DFT results

formula & symmetry & system & expt. & functional & result \\
\hline
TiO2(B) & C2/m, monoclinic & +1.6% biaxial strain in the (001) plane & unstrained TiO2 (P42/mnm): volume 10.41 Å³/atom (diffraction) & Buckingham (force field) & cell volume per atom 12.2 Å^3/atom \\
ordered Sn0.5Ge0.5O2 & Cmmm, orthorhombic & +2% biaxial strain in the (001) plane & - & PBE & cell volume per atom 11.5 Å^3/atom \\
Ga3AlO6 & R3 & +1.5% biaxial strain in the (0001) plane & - & PET-OMat-S (machine-learned potential) & elastic strain energy 5.878 meV/atom; average in-plane stress (σxx + σyy)/2 (tensile > 0) 6.377 GPa \\
paraelectric SbSI & Pnma & - & smallest direct gap 1.88 eV (paraelectric, along c, 298 K, E parallel to c, absorption edge) & HSE06@PBE & computed lowest direct bandgap 2.428 eV \\